{"compound": "Cu2MgGeS2Se2", "space_group": "No. 5", "method": "MACE-MPA-0 (machine-learned potential)", "volume [Å³ per atom]": 21.5}
{"compound": "SrTi3O7", "space_group": "No. 11", "system": "uniaxial strain ε = -2% along [100]", "method": "MACE-MPA-0 (machine-learned potential)", "volume [Å³ per atom]": 12.5}
{"compound": "Cs2CdZnF6", "space_group": "No. 123", "system": "33% unlike-species pairs, P4/mmm ordering", "method": "MACE-MPA-0 (machine-learned potential)", "volume [Å³ per atom]": 17.5}
{"compound": "infinite-layer LaNiO2", "system": "uniaxial strain ε = +1.6% along [001]", "method": "r2SCAN", "volume [Å³ per atom]": 13.3}
{"compound": "Ga4BP5", "space_group": "No. 119", "method": "AM05", "volume [Å³ per atom]": 18.5}
{"compound": "Ca4HfPtO8", "space_group": "No. 10", "system": "biaxial ε∥ = -3%, (010) plane", "method": "PET-OMAD-S (machine-learned potential)", "volume [Å³ per atom]": 12.1}
{"compound": "RuRhP", "space_group": "F-43m", "method": "PBEsol", "volume [Å³ per atom]": 13.9}
{"compound": "C2H7ClN4O4S", "space_group": "No. 2", "method": "MACE-MPA-0+D3(BJ) (machine-learned potential)", "volume [Å³ per atom]": 11.4, "lab value": "volume = 11.04 Å³/atom (295 K, diffraction)"}
{"compound": "Rh2CuGe", "space_group": "Fm-3m", "method": "HSE06", "volume [Å³ per atom]": 13.0}
{"compound": "Ir2TeSeF2", "space_group": "No. 156", "system": "50% unlike-species pairs, P3m1 ordering", "method": "rev-vdW-DF2", "volume [Å³ per atom]": 17.7}
{"compound": "Cu2ZnGeSTe3", "space_group": "No. 8", "method": "PBEsol", "volume [Å³ per atom]": 24.3}
{"compound": "Ti2W5", "space_group": "No. 12", "system": "uniaxial strain ε = +0.8% along [010]", "method": "PBEsol", "volume [Å³ per atom]": 15.7}
{"compound": "Zr3MoCN3", "space_group": "No. 123", "method": "PBEsol", "volume [Å³ per atom]": 11.5}
{"compound": "K2ThCu2S4", "space_group": "No. 12", "method": "PBEsol", "volume [Å³ per atom]": 22.4}
{"compound": "SiC", "space_group": "P3m1", "method": "GFN1-xTB (tight binding)", "volume [Å³ per atom]": 11.3, "lab value": "SiC (24-layer polytype, R3m): volume = 10.37 Å³/atom (diffraction)"}
{"compound": "Sr2MnO3", "space_group": "No. 15", "method": "rigid-ion Morse (force field)", "remark": "not the ground state", "volume [Å³ per atom]": 16.0}
{"compound": "La3TaSe7", "space_group": "No. 63", "method": "r2SCAN", "volume [Å³ per atom]": 27.6}
{"compound": "Pt3Ge", "space_group": "P63/mmc", "method": "PET-OMat-S (machine-learned potential)", "volume [Å³ per atom]": 15.6}
{"compound": "Hg2ZnTe3", "space_group": "No. 164", "method": "PBEsol+D3(BJ)", "volume [Å³ per atom]": 24.5}
{"compound": "NbZrSe2Te2", "space_group": "C2/m", "method": "rVV10", "volume [Å³ per atom]": 27.0}
{"compound": "VCrPt6", "space_group": "No. 187", "method": "HSE06", "volume [Å³ per atom]": 14.9}
{"compound": "Ag3AlF8", "space_group": "No. 21", "system": "uniaxial strain ε = -2% along [100]", "method": "r2SCAN", "volume [Å³ per atom]": 15.3}
{"compound": "PdNiGe2", "space_group": "No. 11", "system": "uniaxial strain ε = -2.4% along [001]", "method": "PET-MAD-S 1.6 (machine-learned potential)", "volume [Å³ per atom]": 14.7}
{"compound": "HgCu5", "space_group": "No. 189", "method": "PET-MAD-S 1.6 (machine-learned potential)", "volume [Å³ per atom]": 13.1}
{"compound": "Pt2S2SeTe", "space_group": "No. 1", "system": "54% unlike-species pairs, Cm ordering", "method": "rev-vdW-DF2", "volume [Å³ per atom]": 20.4}
{"compound": "α-nitrogen", "space_group": "No. 205", "system": "uniaxial strain ε = -1.2% along [110]", "method": "rev-vdW-DF2", "volume [Å³ per atom]": 20.8}
{"compound": "KIrTe2", "space_group": "No. 164", "method": "HSE06", "volume [Å³ per atom]": 28.1}
{"compound": "Ba3Mg2Cu2As4", "space_group": "No. 164", "system": "uniaxial strain ε = +1% along [11-20]", "method": "PET-OMAD-S (machine-learned potential)", "volume [Å³ per atom]": 25.4}
{"compound": "La5ZnPb3", "space_group": "No. 193", "system": "biaxial ε∥ = -0.8%, (0001) plane", "method": "r2SCAN+rVV10", "volume [Å³ per atom]": 31.6}
{"compound": "HfTi2Ga4", "space_group": "Immm", "method": "HSE06", "volume [Å³ per atom]": 16.4}
{"compound": "scheelite-type barium tungstate", "system": "uniaxial strain ε = -3.6% along [001]", "method": "r2SCAN", "volume [Å³ per atom]": 16.6}
{"compound": "C4H4Br2HgN2", "space_group": "No. 15", "method": "LDA", "volume [Å³ per atom]": 13.2, "lab value": "volume = 14.99 Å³/atom (293 K, diffraction)"}